Q: What does r2SCAN+D3(BJ)+SOC give for a (100)-oriented Cu₂CeSi₂ surface (I4/mmm, #139) (4.0 Å film) (remark: doubtful: it includes the strain energy of another functional's geometry)?
A: The specific surface energy is 1.98 J m⁻².

Task: estimate the DD-PBE0 result for a K dopant on a Ca site in Bi₆Ca₄O₁₃ (Pm, #6) (1 in 8) (remark: doubtful).
Answer: calculated widest DOS gap near the Fermi level EF 1.821 eV
Experiment gives undoped Bi6Ca4O13 (Amm2) a band gap of 2.82 eV (powder, diffuse reflectance).

Task: estimate the rMS-RPBEl result for Zr3Rh2AuAl3 (P-62m).
Answer: N(E) within ~0.4 eV of EF 0.414 states/eV per atom

Task: estimate the r2SCAN+D3(BJ) result for a (110)-oriented BiAgSr surface (F-43m, #216) (10.0 Å film).
Answer: specific surface energy 0.73 J m⁻²

Q: What does HSE06 hybrid DFT give for a neutral vanadium-site vacancy (6-fold site) in TaVC₂ (P3, #143) (36-atom cell)?
A: The N(E) within ~0.4 eV of EF is 0.249 states/eV per atom.

Task: estimate the PET-OMAD-S (machine-learned potential) result for a (11-20)-oriented GaZnAsS surface (R3m, #160) (9.8 Å film).
Answer: specific surface energy 0.55 J m⁻²

Task: estimate the r2SCAN meta-GGA result for Pd3CuGa2 (P4/mmm).
Answer: a-axis lattice constant 3.142 Å and c-axis lattice parameter 8.515 Å

Task: estimate the r2SCAN meta-GGA result for the (111) surface of Hf2Ru6C (Fm-3m) (18.3 Å film).
Answer: mean nearest-neighbour (NN) spacing 2.199 Å, film thickness (nucleus to nucleus) 16.01 Å and smallest interatomic separation 2.001 Å

Q: What does r2SCAN meta-GGA give for La2Zn3MnGe4 (P-4m2)?
A: The N(E) within ~0.4 eV of EF is 0.338 states/eV per atom, the spin polarization around the Fermi energy is -41.27 % and the maximum atom-resolved spin moment is 3.923 μ_B.

Q: What does HISS give for a Rh dopant on a Ni site in NiBaO₃ (P6₃mc, #186) (1 in 6) (remark: doubtful: the cell isn't fully relaxed)?
A: The calculated widest DOS gap near the Fermi level EF is 2.970 eV, the calculated HOMO-LUMO gap is 2.970 eV, the M_tot per cell is 1 μ_B and the maximum atom-resolved spin moment is 0.678 μ_B.

Task: estimate the DFT (PBEsol) result for a (101) film of Sr6Sb3O2 (about 15 Å thick (on the ordered crystal's own axes), with N for the outermost O).
Answer: calculated VBM–CBM gap 0.00 eV

Q: What does PET-OMat-S (machine-learned potential) give for SnNbTiHf (P4mm, #99)?
A: The bulk modulus B0 is 118 GPa.

Task: estimate the r2SCAN+rVV10 result for Pd₂Ni₆PtFeMn₂ (P1, #1).
Answer: net magnetic moment μ 1.34 μB per atom

Task: estimate the mTASK result for a free-standing 2D crystal of BiSb₃S₃Te₃ (Pm, #6) (1 layer) (remark: doubtful).
Answer: ionization potential (IP) 5.22 eV

Task: estimate the HSE06 hybrid DFT result for CdPd₃ (P6₃/mmc, #194).
Answer: ΔEf -0.38 eV/atom

Task: estimate the r2SCAN meta-GGA result for a neutral Ca vacancy (8-fold site) in Ca3IrSn3 (P-1) (28-atom cell).
Answer: average outward displacement of the defect's nearest neighbors -0.019 Å and maximum host-atom displacement 0.299 Å

Task: estimate the mBEEF result for a Sn dopant on a vanadium site in Mo₂VTiN₄ (P3m1, #156) (1 in 4) (remark: doubtful: the cells may differ in a second way, such as a distortion that only some of them made, so their differences needn't come from the stated change).
Answer: N(E) within ~0.4 eV of EF 0.415 states/eV per atom

Q: What does PET-MAD-S 1.6 (machine-learned potential) give for a neutral Pt-site vacancy (site 2 of 4) in ZnPt₄SrSb (P-1, #2) (42-atom cell, from the pure elements)?
A: The defect formation energy is 1.72 eV.

Task: estimate the r2SCAN meta-GGA result for MoTaAs₄ (P2/m, #10).
Answer: calculated density 9.106 g/cm3, mean nearest-neighbour (NN) spacing 2.576 Å, a-axis lattice constant 7.762 Å, b 3.378 Å, c-axis lattice parameter 8.638 Å and cell angle beta (conventional cell) 111.8 degrees

Task: estimate the DFT (PBEsol) result for a neutral Sr interstitial in Sr2In2Al (C2/m) (30-atom cell).
Answer: N(E) within ~0.4 eV of EF 0.446 states/eV per atom

Q: What does sX-LDA give for a (110)-oriented PdRb₂Cl₃I surface (Amm2, #38) (4.1 Å film)?
A: The calculated VBM–CBM gap is 2.82 eV.

Q: What does r2SCAN meta-GGA give for a (100)-oriented Ag₄SrGe₂ surface (Cmmm, #65) (8.8 Å film)?
A: The mean nearest-neighbour (NN) spacing is 2.664 Å, the film thickness (nucleus to nucleus) is 6.659 Å and the smallest interatomic separation is 2.414 Å.

Q: What does HSEsol give for a slab model of the (100) surface of Au₃Pd₈ (about 8 Å thick ({510} on the underlying cubic axes), with Ag for the outermost Pd)?
A: The N(E) within ~0.2 eV of EF is 0.523 states/eV per atom.

Q: What does r2SCAN meta-GGA give for a neutral Sc-on-Pt antisite in Sc5PtPd2 (Fmmm) (32-atom cell)?
A: The average outward displacement of the defect's nearest neighbors is 0.195 Å and the maximum host-atom displacement is 0.208 Å.